Fe4GeO8 (space group P-1, triclinic) by PBE+U -> volume 11.8 Å³/atom
ordered ZnSe0.5Te0.5 (space group P3m1, trigonal) by r²SCAN+D3(BJ) -> volume 25.0 Å³/atom
PdNi2 (space group Immm), +1.5% uniaxial strain along [001] by MACE-MPA-0 (machine-learned potential) -> volume 12.6 Å³/atom
PtAg3 (space group P2/m, monoclinic) by MACE-MPA-0 (machine-learned potential) -> volume 17.4 Å³/atom
ZrN (space group P63/mmc), +0.5% uniaxial strain along [0001] by GGA-PBEsol -> volume 12.3 Å³/atom [experiment: unstrained ZrN (Fm-3m): volume = 11.99 Å³/atom (diffraction)]
GaHfP2F (space group P-6m2, hexagonal) by GGA-PBE -> volume 19.4 Å³/atom
VNbO4 (space group Cmmm, orthorhombic), (001) plane strained biaxially by +1% by GGA-PBEsol -> volume 10.9 Å³/atom
PdNiGe (space group P63/mmc) by GGA-PBEsol -> volume 13.3 Å³/atom
HfMoC2 (space group P4/mmm, tetragonal) by GGA-PBEsol -> volume 11.1 Å³/atom
rutile VO2, (110) plane strained biaxially by +2.25% by GGA-PBEsol -> volume 10.0 Å³/atom [experiment: unstrained VO2 (P42/mnm): volume = 9.77 Å³/atom (diffraction)]
FeTe (space group Cmme, orthorhombic), (001) plane strained biaxially by -2.4% by rev-vdW-DF2 -> volume 21.2 Å³/atom [experiment: unstrained FeTe (P63/mmc): volume = 17.67 Å³/atom (diffraction)]
GaBP2 (space group R3m, rhombohedral), (0001) plane strained biaxially by -4.5% by LAK -> volume 15.1 Å³/atom